Calculated properties

Calculations on Br1 Na1 O3 (space group P2₁3, no. 198) with optB86b-vdW yield a bulk elastic modulus of 32 GPa. When it is measured, the bulk modulus is 30.8 GPa (298 K, adiabatic). With B3LYP, we obtain for C2 Ni1 Y1 (space group Amm2, no. 38) a lattice parameter a of 3.646 Å, a b-axis length of 4.504 Å and a cell parameter along the c axis of 6.065 Å. Experimentally, it has a = 3.573, b = 4.508, c = 6.035 Å (orthorhombic CeNiC2-type, Amm2 setting, powder XRD, on the paper's own axes). With HSE06+D3, we obtain for rocksalt CaTe (space group Fm-3m, no. 225) a lattice parameter a of 6.248 Å. Measurements on it find a = 6.356 Å (NaCl type, 298 K). With HSEsol, we obtain for Ag1 In3 K2 Se6 (space group C2/c, no. 15) a calculated band gap E_g of 2.05 eV. Calculations on Fe2 Ge3 (space group P-4c2, no. 116) with DFT-LDA yield a magnetic moment of 0.00 μB per atom. Calculations on rocksalt YbSe with DFT-LDA yield a volume of 22.5 Å3/atom. In the lab, it shows a volume of 26.09 Å³/atom (diffraction). With optB86b-vdW, we obtain for Bi1 Er1 Pd1 (space group F-43m, no. 216) a volume of 24.3 Å3/atom. Calculations on calciotantite (CaTa₄O₁₁) with r²SCAN+rVV10 yield a cohesive energy of 7.44 eV/atom. Calculations on CaB₃O₃(OH)₅·4H₂O (space group P2₁/c, no. 14) with r²SCANh yield a bulk elastic modulus of 30 GPa. Calculations on C8 Rb1 (space group Fddd, no. 70) with rVV10 yield a lattice parameter a of 4.970 Å, a b-axis length of 8.607 Å and a cell parameter along the c axis of 22.855 Å. In the lab, it shows a = 4.926, b = 8.532, c = 22.471 Å (X-ray diffraction, on the paper's own axes). Calculations on monazite-(Nd) (NdPO₄) with HSE06+D3 (remark: 4f levels left out) yield a calculated band gap E_g of 7.60 eV. Calculations on monoclinic NiP₂ with OFR2 yield a volume of 14.5 Å3/atom. Experiment gives it a volume of 14.50 Å³/atom (diffraction). Calculations on rocksalt EuS (space group Fm-3m, no. 225) with PBE+D3 (remark: without LO-TO splitting) yield an ω_max(Γ) of 216 cm⁻¹. As measured, it has a zone-centre TO phonon of 178 cm⁻¹ (300 K). With vdW-DF-cx, we obtain for kagome-staircase Ni₃V₂O₈ a bulk elastic modulus of 143 GPa. As measured, Ni3V2O8 (Cmce) has a bulk modulus of 143 GPa (powder, high-pressure X-ray diffraction to 7.6 GPa). Calculations on Br2 Mn1 (space group P-3m1, no. 164) with r²SCANh yield a lattice parameter a of 3.876 Å and a cell parameter along the c axis of 6.514 Å. In the lab, Br2 Mn1 (P-3m1) shows a = 3.869 Å (CdI2 type). With PET-OMat (a learned potential that was trained on PBE), at its own relaxed structure and not DFT's, we obtain for beta-Ti₃Au (space group Pm-3n, no. 223) a volume of 16.6 Å3/atom. In the lab, Ti3Au (Pm-3n) shows a volume of 16.54 Å³/atom (diffraction).